Simulation summary

Ca4SbAsSe [P3m1] by GGA-PBEsol (remark: doubtful) -> average ε_∞ 7.428
NaSbSSe [R3m] by GGA-PBE (remark: doubtful) -> average ε_∞ 10.60, n_∞ (orientational average) 3.256
Ga2ZnO4 spinel by GGA-PBEsol -> average ε_∞ 4.196, n_∞ (orientational average) 2.048, signed birefringence (n_ε − n_ω) 0.000 [expt.: electronic permittivity = 3.78 (single crystal, infrared ellipsometry), refractive index = 1.91 (spectroscopic ellipsometry)]
Si6Sn3GeC2 [P3] by GGA-PBEsol (remark: doubtful) -> average ε_∞ 16.43, n_∞ (orientational average) 4.053
In2YNa3S6 [C2/m] by GGA-PBEsol -> average ε_∞ 5.887, n_∞ (orientational average) 2.426
defect chalcopyrite Ga2CdSe4 by GGA-PBEsol -> average ε_∞ 7.791, n_∞ (orientational average) 2.791 [expt.: electronic permittivity = 6.7 (in the basal plane)]
ZnCaSrN2 [Cmcm] by GGA-PBEsol (remark: doubtful) -> average ε_∞ 6.503, n_∞ (orientational average) 2.550
Rb2PdC2 [P-3m1] by GGA-PBE -> average ε_∞ 5.032, n_∞ (orientational average) 2.243
GeSiO4 [P2] by r2SCAN+D3(BJ)-ATM -> average ε_∞ 2.637, n_∞ (orientational average) 1.624
TiSi2C3 [P6_3mc] by GGA-PBE (remark: doubtful) -> average ε_∞ 11.18, n_∞ (orientational average) 3.344
SnZrHf2O8 [I-42m] by GGA-PBE -> average ε_∞ 5.161, n_∞ (orientational average) 2.272, signed birefringence (n_ε − n_ω) -0.107
Sc2MgN2F2 [F-43m] by GGA-PBE -> average ε_∞ 4.177, n_∞ (orientational average) 2.044, signed birefringence (n_ε − n_ω) 0.000
SnCs2Cl3I3 [Fmm2] by GGA-PBE (remark: doubtful) -> average ε_∞ 3.414, n_∞ (orientational average) 1.848
HgAs2O6 [P-31m] by GGA-PBE (remark: doubtful) -> average ε_∞ 5.166, n_∞ (orientational average) 2.273
SnMg4Si3N8 [P3m1] by GGA-PBE (remark: doubtful) -> average ε_∞ 5.372, n_∞ (orientational average) 2.318
HfTiO4 [I41/a] by GGA-PBE -> average ε_∞ 5.797, n_∞ (orientational average) 2.408, signed birefringence (n_ε − n_ω) -0.192 [expt.: HfTiO4 (orthorhombic, Pbcn): refractive index = 2.08 (film, at 550 nm, as deposited, XPS Hf:Ti 0.48:0.52)]
InSrAs [P3m1] by GGA-PBEsol (remark: doubtful) -> average ε_∞ 14.99
LiNa3C2O6 [Cm] by GGA-PBE -> average ε_∞ 2.292, n_∞ (orientational average) 1.514
LuYO3 [R3c] by GGA-PBEsol -> average ε_∞ 4.168, n_∞ (orientational average) 2.042, signed birefringence (n_ε − n_ω) -0.054
BaSrTi2O6 [I4mm] by GGA-PBEsol -> average ε_∞ 5.938, n_∞ (orientational average) 2.437 [expt.: Ba0.5Sr0.5TiO3 (alloy, Pm-3m): electronic permittivity = 5.37 (298 K, square of refractive index, film deposited at 0% OMR, refractive index squared), refractive index = 2.45 (film, at 470 nm, 298 K)]
LiAsSe2 [Cc] by GGA-PBE (remark: doubtful) -> average ε_∞ 13.63, n_∞ (orientational average) 3.692
Zn4TeSe3 [P-43m] by DFT-LDA (remark: doubtful) -> average ε_∞ 8.421
Al6As5P [P31m] by GGA-PBE -> average ε_∞ 9.248
SnSiGeN4 [Pm] by GGA-PBEsol -> average ε_∞ 5.418, n_∞ (orientational average) 2.328
zinc-blende ZnS by GGA-PBEsol -> average ε_∞ 6.068, n_∞ (orientational average) 2.463, signed birefringence (n_ε − n_ω) 0.000 [expt.: electronic permittivity = 5.14 (zincblende), refractive index = 2.368 (sphalerite, visible); ZnS (wurtzite, P63mc): size of the birefringence = 0.004 (single crystal, at 1400 nm)]
PdRbCsCl6 [F-43m] by GGA-PBEsol (remark: doubtful) -> average ε_∞ 3.644, n_∞ (orientational average) 1.909
Bi2SrO6 [P-31m] by GGA-PBEsol -> average ε_∞ 4.468, n_∞ (orientational average) 2.114
Sr3BaF8 [Pm-3m] by GGA-PBEsol -> average ε_∞ 2.321, n_∞ (orientational average) 1.524, signed birefringence (n_ε − n_ω) 0.000
CdMgSeS [Cm] by r²SCAN -> average ε_∞ 4.842, n_∞ (orientational average) 2.200
Rb8SeS3 [Pm-3m] by GGA-PBE -> average ε_∞ 3.224, n_∞ (orientational average) 1.796, signed birefringence (n_ε − n_ω) 0.000
Si2GeN4 [Imma] by r2SCAN+D3(BJ)-ATM -> average ε_∞ 5.326
Sr4Te3S [Pm-3m] by GGA-PBEsol -> average ε_∞ 5.910, n_∞ (orientational average) 2.431, signed birefringence (n_ε − n_ω) 0.000